{"formula": "Lu2ZrO5", "sg": "C2/c", "xc": "hybrid DFT (HSE06)", "volume [A^3/atom]": 14}
{"formula": "Pd2AuTe6", "sg": "P-31m", "xc": "r²SCAN+rVV10", "volume [A^3/atom]": 25}
{"formula": "Ba2Cd3Bi4", "sg": "Cmce", "xc": "r²SCAN+rVV10", "volume [A^3/atom]": 31}
{"formula": "Be8Cd7PbGe16P32", "sg": "I-4", "xc": "r²SCANh", "volume [A^3/atom]": 20}
{"formula": "CO2", "sg": "Pa-3", "measured": "volume 14.82 Å³/atom (150 K, diffraction)", "xc": "rev-vdW-DF2", "volume [A^3/atom]": 15}
{"formula": "La2Pd3Sn5", "sg": "Ibam", "xc": "DFT (r2SCAN)", "volume [A^3/atom]": 24}
{"formula": "Zn15BeO16", "sg": "Cm", "xc": "DFT (LDA)", "volume [A^3/atom]": 11}
{"formula": "LaMoO3", "sg": "Pnma", "xc": "DFT (r2SCAN)", "volume [A^3/atom]": 13}
{"formula": "NbW5", "sg": "Cmmm", "xc": "DFT (r2SCAN)", "volume [A^3/atom]": 16}
{"formula": "W15NiRu48", "sg": "Fmm2", "xc": "DFT (r2SCAN)", "volume [A^3/atom]": 14}
{"formula": "CoPt15Se16", "sg": "Fmmm", "xc": "DFT (r2SCAN)", "volume [A^3/atom]": 22}
{"formula": "Sc8WIn23", "sg": "P4/mmm", "xc": "DFT (r2SCAN)", "volume [A^3/atom]": 22}